r2SCAN+rVV10 predicts that Pb$_{2}$HfTiO$_{6}$ (space group P4/mmm, no. 123) has a calculated minimum direct energy gap of 1.981 eV.
HSE06@PBE predicts that ordered In$_{0.25}$Ga$_{0.75}$Te (space group P3m1, no. 156) (ε = +2% along [1$\bar{1}$00], all other strain components zero) has a calculated minimum direct energy gap of 0.618 eV.
HSE06@PBE predicts that a freestanding sheet of CdI$_{2}$ (-1.5% in-plane biaxial strain) has a calculated minimum direct energy gap of 3.597 eV.
PBE+U gives Pb$_{2}$SnTiO$_{6}$ (space group P4mm, no. 99) a calculated minimum direct energy gap of 2.074 eV.
In the lab, unstrained BaO (NaCl type, Fm-3m) shows a smallest direct gap of 3.98 eV (single crystal, 2 K, direct gap at X point). PBE0+SOC gives NiAs-type BaO (space group P6$_{3}$/mmc, no. 194) ((0001) in-plane biaxial strain of -1%) a calculated minimum direct energy gap of 4.559 eV.
Measurements on unstrained Al2SiO5 (Pnma) find a band gap of 9.1 eV (single crystal, XPS valence edge plus core-level electron energy loss onset). DFT-PBE predicts that Al$_{2}$SiO$_{5}$ (space group Pnma, no. 62) (lattice parameters set to Ga$_{2}$SiO$_{5}$ values) has a calculated minimum direct energy gap of 4.348 eV.
PBE0 gives ZrSnS$_{3}$Se (space group P3m1, no. 156) (at 3 GPa) a calculated minimum direct energy gap of 2.688 eV.
Experiment gives ZrO2 (monoclinic, P21/c) at ambient pressure a smallest direct gap of 5.3 eV (electron energy loss spectroscopy). HSE06@PBE gives cubic ZrO2 (space group Fm-3m) (at 2 GPa) a calculated minimum direct energy gap of 5.628 eV.
DFT-HSE06 predicts that tetragonal NaGaTe₂ (sodium gallium telluride) (space group I4/mcm, tetragonal) has a calculated minimum direct energy gap of 0.973 eV.
HSE06@PBE predicts that ordered Ge$_{1.5}$Si$_{1.5}$N$_{4}$ (space group C2, no. 5) (lattice parameters set to Hf$_{3}$Si$_{3}$N$_{8}$ values) has a calculated minimum direct energy gap of 3.049 eV.
DFT-PBE predicts that HfTi3O8 (space group C2/m) (-2% biaxial strain in the (100) plane) has a calculated minimum direct energy gap of 2.013 eV.
HSE06@PBE predicts that ZrS$_{2}$ (space group P4$_{2}$/nmc, no. 137) has a calculated minimum direct energy gap of 1.980 eV.
HSE06@PBE predicts that YH$_{3}$O$_{3}$ (space group P6$_{3}$, no. 173) has a calculated minimum direct energy gap of 5.952 eV.
In experiments on HgTe (F-43m), the band gap is 0 eV (a semimetal, at an unstated temperature). HSE06@PBE gives cinnabar-type HgTe a calculated minimum direct energy gap of 1.296 eV.
PBE0 gives TiSnS$_{4}$ (space group P3m1, no. 156) (at 1.5 GPa) a calculated minimum direct energy gap of 1.873 eV.
HSE06@PBE gives Zn$_{2}$AsI (space group R3m, no. 160) ((0001) in-plane biaxial strain of -1%) a calculated minimum direct energy gap of 1.251 eV.
When AgSbS2 (miargyrite, monoclinic, Cc) is measured, the band gap is 1.72 eV (powder, diffuse reflectance spectroscopy). DFT-r2SCAN gives AgSbS$_{2}$ (space group R3m, no. 160) a calculated minimum direct energy gap of 1.291 eV.
PBE+D3(BJ) gives HfSn3S7Se (space group P3m1) (at 1.5 GPa) a calculated minimum direct energy gap of 1.153 eV.
r2SCAN+D3(BJ) predicts that SnZnO2 (space group P4mm) (at 1 GPa) has a calculated minimum direct energy gap of 1.441 eV.
HSE06@PBE gives HfZr3O8 (space group I-42m) a calculated minimum direct energy gap of 6.253 eV.
HSE06@PBE predicts that NaAg2PS4 (space group I-42m) (-3.6% uniaxial strain along [001]) has a calculated minimum direct energy gap of 3.217 eV.
LAK predicts that Cu$_{4}$SiCO$_{6}$ (space group C2, no. 5) has a calculated minimum direct energy gap of 1.771 eV.
GW (G0W0@PBE) predicts that Ba$_{2}$ZrTiO$_{6}$ (space group P4/mmm, no. 123) has a calculated minimum direct energy gap of 3.326 eV.
Experimentally, unstrained HfO2 (phase not stated) has a smallest direct gap of 5.9 eV. HSE03 predicts that HfO$_{2}$ (space group I4/m, no. 87) (lattice parameters set to TiO$_{2}$ values) has a calculated minimum direct energy gap of 6.628 eV.
In the lab, unstrained SiO2 (P42/mnm) shows an optical gap of 8.75 eV (single crystal, 290 K, optical absorption threshold). DFT-PBE predicts that SiO2 (space group Pna21) (+1.5% biaxial strain in the (001) plane) has a calculated minimum direct energy gap of 5.598 eV.
HSE06@PBE predicts that Cs3BrI2 (space group P4/mmm) has a calculated minimum direct energy gap of 4.952 eV.
MS2 predicts that 2H-CuAlO2 (space group P63/mmc) has a calculated minimum direct energy gap of 2.384 eV.
r2SCAN+D3(BJ) gives Na$_{5}$PH$_{2}$ (space group P4/mmm, no. 123) a calculated minimum direct energy gap of 0.696 eV.
HSE03 predicts that ordered Sn$_{0.5}$Si$_{0.5}$O$_{2}$ (space group P2, no. 3) ((001) in-plane biaxial strain of +1%) has a calculated minimum direct energy gap of 4.285 eV.
DFT-r2SCAN predicts that In$_{3}$Ga$_{3}$Al$_{2}$N$_{8}$ (space group Cm, no. 8) ((100) in-plane biaxial strain of +1.5%) has a calculated minimum direct energy gap of 1.119 eV.
HSEsol gives Pb$_{2}$SnTi$_{3}$O$_{9}$ (space group P$\bar{3}$m1, no. 164) a calculated minimum direct energy gap of 2.421 eV.
DFT-PBE predicts that YCrO$_{3}$ (space group R$\bar{3}$c, no. 167) has a calculated minimum direct energy gap of 1.631 eV.